Computed values

| formula | symmetry | case | theory | result | expt. |
|---|---|---|---|---|---|
| MnO₂ (manganese(IV) oxide) | P4₂nm | [110] axis strained uniaxially by +0.5% | mBJ | maximum atom-resolved spin moment 2.519 Bohr magnetons | unstrained MnO2 (rutile, P42/mnm): ordered moment 2.34 μB (for Mn, neutron scattering) |
| Ca₃VO₄ | Pm-3m | - | HSEsol | maximum atom-resolved spin moment 2.346 Bohr magnetons | - |
| Mn2SSe | P-6m2 | +2% uniaxial strain along [1-100] | GGA-PBEsol | maximum atom-resolved spin moment 3.700 Bohr magnetons; strain energy per atom 1.177 meV/atom; uniaxial tensile stress (negative in compression) 1.462 GPa | - |
| rhombohedral bismuth iron oxide | R3c | under 8 GPa pressure | GGA-PBE | maximum atom-resolved spin moment 3.451 Bohr magnetons | BiFeO3 (R3c): ordered moment 3.9 μB (for Fe, give or take 0.2, including the spin that spreads onto neighbouring oxygen, at 5 K, by inelastic neutron scattering, on a single crystal) |
| CrMnV₂O₈ | C2/m | +1% (001) biaxial strain, out-of-plane dimension fixed | GGA-PBE | maximum atom-resolved spin moment 3.655 Bohr magnetons; strain energy per atom 1.841 meV/atom; half-trace of the in-plane stress tensor (compression negative) 2.430 GPa | - |
| CrMnTe2 | P-3m1 | - | HSEsol | maximum atom-resolved spin moment 4.289 Bohr magnetons | - |
| Sr2LaRuO6 | R-3 | - | GGA-PBE | maximum atom-resolved spin moment 1.563 Bohr magnetons | - |
| Ca2InNiO5 | Ima2 | - | r²SCAN | maximum atom-resolved spin moment 1.080 Bohr magnetons | - |